First-principles data

1. CoSe4Ta3Zr [Pbam, no. 55]: r²SCAN volume 23.9 Å³ per atom
2. GaSnSr2 [C2/m, no. 12]: r²SCAN volume 33.1 Å³ per atom
3. TcZr5 [C2/m, no. 12]: r²SCAN volume 21.5 Å³ per atom
4. Ag2PdCl6 [R-3]: LDA volume 20.4 Å³ per atom
5. H2Li2Pt [I4/mmm, no. 139]: vdW-DF-cx volume 9.8 Å³ per atom
6. AgF4Na [I4/mcm, no. 140]: r²SCAN volume 13.2 Å³ per atom; vs measured: volume 13.50 Å³/atom (diffraction)
7. Mo3P2Ru [Pmc21, no. 26]: r²SCAN volume 14.0 Å³ per atom
8. BeCsLuTe3 [Cmcm, no. 63]: r²SCAN+rVV10 volume 33.6 Å³ per atom
9. I2La2NaZn5 [R-3m, no. 166]: r²SCAN volume 24.8 Å³ per atom
10. As2Be4KSi [P4/mmm, no. 123]: r²SCAN volume 16.8 Å³ per atom
11. Tl2Te3 [Pnma]: r²SCAN volume 35.9 Å³ per atom; vs measured: Tl2Te3 (Cc): volume 32.91 Å³/atom (diffraction)
12. F4H3NO2 [P1, no. 1]: rev-vdW-DF2 volume 12.6 Å³ per atom
13. NaGaH4 (sodium tetrahydridogallate) [Cmcm, no. 63]: r²SCAN+rVV10 volume 12.6 Å³ per atom; vs measured: volume 13.32 Å³/atom (diffraction)
14. Na2O5PbSr2 [P-1, no. 2]: r²SCAN volume 15.2 Å³ per atom
15. F2Na2O5Ta2 [Cm, no. 8]: r²SCAN volume 13.1 Å³ per atom
16. GaO6RbSn2 [C2/m, no. 12]: r²SCAN+rVV10 volume 14.1 Å³ per atom